First-principles data

We ran LAK on r²SCAN geometries on InP (F-43m) with Cd on 6.25% of the In sites (1.2×10²¹ cm⁻³) (periodic array of neutral dopants, at the undoped r2SCAN+rVV10 lattice, no spin-orbit coupling) (remark: not checked against measurements) and found that its depth of the Fermi level below the VBM (pristine host, same hole density, compensating jellium) is 0.256 eV. When an isolated pair of neutral S and Ar atoms (lowest electronic state found, relative to the separate atoms) is calculated with scalar-relativistic LDA (remark: not checked against measurements), the interatomic potential at 0.45 Å is 931.6 eV, the interatomic potential at 0.5 Å is 698.0 eV, the interatomic potential at 0.6 Å is 423.2 eV, the interatomic potential at 0.7 Å is 278.1 eV, the interatomic potential at 0.8 Å is 188.4 eV and the interatomic potential at 0.9 Å is 124.8 eV. When the aqueous oxidation of the Si-H bond of SiH(SiH3)2-H (a cluster model of silicon) by H2O2 with HCl (concerted oxidation pathway, 3 extra explicit waters, 1 mol L⁻¹ pre-associated etchant) is calculated with ωB97M-V/C-PCM//B3LYP-D4 (remark: this method missed its lab check; probably too high, as this functional overestimates saddles with a long O-O bond), the Gibbs energy of the transition state relative to the separated reactants (Si-O forms, H-O forms, Si-H breaks, O-O breaks and H transfer, 25 °C) is 139.6 kJ/mol. When surface-bound atomic chlorine on iridium (111) (lowest-energy site at a coverage of 1.7 Cl/nm²) is calculated with RPBE on rescaled rev-vdW-DF2 geometries (remark: the same calculation in rev-vdW-DF2 missed its lab check on pure metals), the adsorption energy (Cl taken from gaseous HCl minus ½ H2, negative if exothermic) is -0.38 eV. When a W atom (bonded to 2 O at 2.08 to 2.22 Å and 8 W at 2.67 to 3.26 Å; in the electrode's outer plane) in a stack of monoclinic HfO2(010) between W(110) electrodes is calculated with r²SCAN ΔSCF (remark: atoms' shifts narrowly missed their lab check; one small model of the interface), the W 4f7/2 binding energy relative to the Fermi level, calibrated to one measured line is 31.19 eV and the W 4f binding energy shift relative to the average peak position in the electrode interior is 0.16 eV. When the reaction 1/2 N2(g) → N(surface) on initially bare Cu(111), after adsorbing 13.7 N per nm² (0.66 nm² cell) is calculated with RPBE//r²SCAN+rVV10 (remark: r2SCAN+rVV10 missed its lab check; a rebuilt layer, which a real surface needn't reach), the average ΔE of reaction over the coverage range from zero to the present coverage is 1.52 eV and the mean reaction energy between 9.1 nm⁻² and this coverage is 1.89 eV. When the reaction Ru(chd)(CO)3 → C9H7O3Ru* + H* (by C-H scission; Ru(chd)(CO)3 = tricarbonyl(1,3-cyclohexadiene)ruthenium) at a full inhibitor layer of trimethoxy(propyl)silane (bound by Si(nPr)(OMe)3 → SiC6H15O3* + ½ H2; 1.9 per nm²) on clean ruthenium (0001) surface (1.57 nm² slab cell, gas phase at 10 Pa) is calculated with transition-state theory on rev-vdW-DF2//r²SCAN+rVV10 (remark: not checked against measurements; an unconfirmed saddle; the inhibitors move aside, over an unknown barrier; with estimated vibrations), the lg(k/s⁻¹) for the reaction starting from the adsorbed state, 250 °C is -4.6. When CdHfO3 perovskite (stress-free R3c crystal, a ≤ b ≤ c along the pseudocubic cell edges) is calculated with r²SCAN+rVV10, the a-axis lattice constant is 3.986 Å, the b is 3.986 Å, the c is 3.986 Å and the volume per formula unit is 63.22 Å³. When substitutional defect Ge_Se in an unsupported 2H-MoSe2 sheet one monolayer thick is calculated with r²SCAN+rVV10 + spin-orbit coupling (remark: such values missed their lab check), the (+1/0) thermodynamic transition level above the valence band edge is -0.41 eV, the donor ionization energy (+1/0) is 1.87 eV, the ε(+1/0) vs. vacuum is -5.89 eV, the acceptor ionization energy (0/-1) is 0.73 eV, the (0/-1) thermodynamic transition level below the conduction band edge is 0.73 eV and the ε(0/-1) vs. vacuum is -4.75 eV. We ran transition-state theory on ωB97M-V//r²SCAN+rVV10 on the reaction O-WF5* + H2O → O-WF4(OH)* + HF (co-reactant's ligand exchange; following O-H* + WF6 → O-WF5* + HF; the grafted W is bonded to one O of the surface) on α-cristobalite SiO2(101) with 4.9 single silanols per nm² (1.63 nm² cell) (remark: r2SCAN+rVV10 missed its lab check on barriers) and found that its log10 k_ads→TS (k in s⁻¹) at 300 °C is 4.0 and its log10 k_ads→TS (k in s⁻¹) at 400 °C is 4.9. When a Ga atom (bonded to 6 O; to 5 O without the defect; 2.41 Å from the defect) at interstitial H (charge -1; as a hydroxyl; nearest metals Ga at 2.4 Å, Ga at 2.5 Å, Zn at 2.5 Å, Ga at 2.6 Å and In at 2.7 Å) in InGaZnO4 (amorphous, quench rate = 3 K/ps) is calculated with HSE06 on r²SCAN geometries (remark: such values missed their lab check; a learned potential made the glass; metals trap two of the electrons, and in HSE06 such forms are almost never as stable as charge +1; includes a lasting rearrangement of the glass), the C_Q (e²qQ/h) of ⁷¹Ga is 17.2 MHz. We ran CCSD(T)//PBE0-D3(BJ) on the gas-phase reaction MoCpMe(CO)3 + NH3 → MoCp(NH2)(CO)3 + CH4 (remark: not checked against measurements) and found that its reaction enthalpy at 298 K is -2.6 kJ mol⁻¹. When the reaction H2O* + F* → HF* + OH* on Al-terminated θ-CuAl2(001) is calculated with harmonic transition-state theory on r²SCAN+rVV10//rev-vdW-DF2 (remark: the same calculation in rev-vdW-DF2 missed its lab check on barriers; a lower minimum lies just before the saddle), the 200 °C forward rate constant per site at unit coverages, log10(k/s⁻¹) is 8.2, the 300 °C forward rate constant per site at unit coverages, log10(k/s⁻¹) is 9.2 and the 400 °C forward rate constant per site at unit coverages, log10(k/s⁻¹) is 9.9. When Ti2PbC MAX phase is calculated with PBEsol, the cell parameter a is 3.1872 Å and the c is 13.8278 Å. When it is measured, a = 3.2 Å (powder). We ran ωB97M-V/SMD//B3LYP-D4 with no outer waters on the reaction of [VO(OH)3] with C6H6O2 in water to give [VO(C6H5O2)(OH)2] and H2O (ligand, in any protonation state: catecholate) (remark: not checked against measurements, and ωB97M-V/SMD's mean absolute error on binding constants is 8.1 log units) and found that its log K at 25 °C is -1.9 and its ΔG° of reaction at 25 °C is 10.9 kJ mol⁻¹. When interstitial silicon in silicon (charge -1, C2v symmetry, local vibrational mode: the only one, mainly a stretch of Si-Si) is calculated with HSE06 at r²SCAN's lattice, the ω_harm (64-site cell, 1 k-point) is 555 cm^-1. We ran PBEsol on the ledge along [001] on the (110)-oriented surface of molybdenum disilicide (C11b structure, unreconstructed, one layer high, from the vicinal (210) surface with terraces 6.8 Å wide) and found that its reduction in step energy per period due to relaxation is 158 meV, its number of extra broken bonds per step period relative to the terraces (3.13 Å cutoff) is 6, its period along the step edge is 7.82 Å and its h_step is 2.26 Å. When an yttrium-on-lead substitution in PZO in Pbam, #55 (Wyckoff position 4h, coordinated by 8 O at 2.73 Å on average) is calculated with HSE06 (remark: the host's gap is unsure; the carriers may be the host's own; this method missed its lab check), the (+1/-1) thermodynamic transition level above the valence band edge is 3.61 eV and the (+1/-1) thermodynamic transition level below the conduction band edge is 0.27 eV. When the gas-phase dissociative ionization e⁻ + ScEtCl2 → ScEtCl⁺ (rearranged) + Cl + 2 e⁻ is calculated with r²SCAN-D4//ωB97X-D3(BJ) (remark: not checked against measurements), the thermodynamic threshold energy at 0 K is 11.48 eV. When an O vacancy (charge +1) in amorphous indium gallium oxide with an atomic In:Ga ratio of 1:5 is calculated with LAK on r²SCAN geometries (remark: not checked against measurements; a learned potential made the glass; such forms are almost never the stable ones; some sites may ionize in a larger cell; some sites aren't minima in HSE06), the standard deviation of the full EPR spectrum due to In, Ga and H hyperfine coupling, averaged over 25 sites is 127.3 mT, the minimum standard deviation of the full EPR spectrum due to In, Ga and H hyperfine coupling among 25 sites is 52.1 mT, the rms width of the whole ESR spectrum from In, Ga and H hyperfine splittings (largest of 25 sites) is 387.5 mT and the site-to-site scatter (1σ, 25 sites) in the standard deviation of the entire EPR pattern arising from In, Ga and H hyperfine interactions is 85.2 mT. When wurtzite AlN with Zn on 4.17% of the cation sites and Ti on 4.17% of the cation sites (stress-free, one quasi-random Al44Zn2Ti2N48 cell) is calculated with r²SCAN (remark: the same calculation in HSE06 missed its lab check), the calculated band gap (counting any defect levels) is 3.09 eV. We ran PBEsol on rescaled r²SCAN geometries (VASP) on Hf substituting for Ge at an extrinsic stacking fault (ESF) on (111) in germanium in Fd-3m, #227 (q = 0, with respect to the same defect in the bulk) (remark: not checked against measurements) and found that its segregation energy in a cubic-stacked layer 1.2 Å from the fault centre is -0.107 eV, its E_seg (hexagonal stacking, 2.0 Å from the fault midplane) is -0.148 eV and its E_seg (hexagonal stacking, 4.5 Å from the fault midplane) is -0.160 eV. We ran r²SCAN+rVV10 on the reaction Si-O + HF → Si-F + H-O of one molecule with one Si-O bond in non-crystalline Si4O5N2 (at one 1.65 Å bond picked for a low product, with the attacked Si bonded to 2 O and 2 N, and the leaving O to 2 Si at an angle of 91° to the bond, in the product) (remark: a learned potential made the glass; the attacked bond doesn't fully break) and found that its partial charge of the attacked silicon from Bader analysis is 3.20 e, its QTAIM charge of the leaving O atom is -1.48 e, its atoms-in-molecules (AIM) net charge of the molecule's fluorine is -0.86 e and its q_Bader(transferred H) is 0.67 e. We ran scalar-relativistic ωB97M-V on the carbon–aluminum neutral-atom pair in isolation (different orbitals for different spins, lowest state found) (remark: unlike r2SCAN's) and found that its number of unpaired electrons (n_α − n_β) at r = 1.5 Å is 3.